Simulation summary

β-LiAl, -1.5% uniaxial strain along [111] / DFT (PBEsol) / bulk resistivity at room temperature 33 μΩ-cm [lab value: unstrained LiAl (Fd-3m): resistivity 27 μΩ cm (295 K)]
Ta$_{2}$RhCu (I4/mmm, No. 139) / DFT (PBEsol) / bulk resistivity at room temperature 21 μΩ-cm
NbZn$_{2}$ (Fd$\bar{3}$m, No. 227) / DFT (r2SCAN) / bulk resistivity at room temperature 22 μΩ-cm
rock-salt ScAs (Fm$\bar{3}$m, No. 225) / DFT (PBEsol) / bulk resistivity at room temperature 14 μΩ-cm [lab value: resistivity 219 μΩ cm (powder, 300 K, four-lead)]
211 MAX phase Nb$_{2}$AlC / DFT (PBEsol) / bulk resistivity at room temperature 16 μΩ-cm [lab value: resistivity 29 μΩ cm (300 K)]
K (Im$\bar{3}$m, No. 229), +1% uniaxial strain along [110] / DFT (r2SCAN) / bulk resistivity at room temperature 3 μΩ-cm [lab value: unstrained K (Im-3m): resistivity 7.39 μΩ cm (polycrystal, 298 K)]
Zr$_{2}$HfC (P6$_{3}$/mmc, No. 194), on the lattice of Zr2RuC / DFT (PBEsol) / bulk resistivity at room temperature 17 μΩ-cm
TaWMoN$_{3}$ (P3m1, No. 156) / DFT (PBEsol) / bulk resistivity at room temperature 53 μΩ-cm
Ba (I4/mmm, No. 139) / DFT (PBEsol) / bulk resistivity at room temperature 30 μΩ-cm [lab value: Ba (Im-3m): resistivity 34 μΩ cm (298 K)]
AgCuSn (F-43m) / DFT (r2SCAN) / bulk resistivity at room temperature 6 μΩ-cm
PtCu$_{3}$ (Pm$\bar{3}$m, No. 221), +2.4% uniaxial strain along [001], other dimensions held / DFT (PBEsol) (remark: doubtful) / bulk resistivity at room temperature 4 μΩ-cm [lab value: unstrained PtCu3 (Pm-3m): resistivity 2.7 μΩ cm (298 K, ordered, phonon part only)]
AlB2-type NbB$_{2}$ (P6/mmm, No. 191) / DFT (r2SCAN) / bulk resistivity at room temperature 10 μΩ-cm [lab value: resistivity 12 μΩ cm (295 K, handbook value)]
TaIrCo2 (P4/mmm) / DFT (PBEsol) / bulk resistivity at room temperature 13 μΩ-cm
Y2C (R-3m), -2% biaxial strain in the (0001) plane / DFT (PBEsol) / bulk resistivity at room temperature 41 μΩ-cm [lab value: unstrained Y2C (R-3m): resistivity 217 μΩ cm (polycrystal, 300 K)]
gamma-VH2 (Fm-3m), -1% biaxial strain in the (001) plane / DFT (r2SCAN) / bulk resistivity at room temperature 14 μΩ-cm
TaBe$_{2}$ (Fd$\bar{3}$m, No. 227) / DFT (PBEsol) / bulk resistivity at room temperature 39 μΩ-cm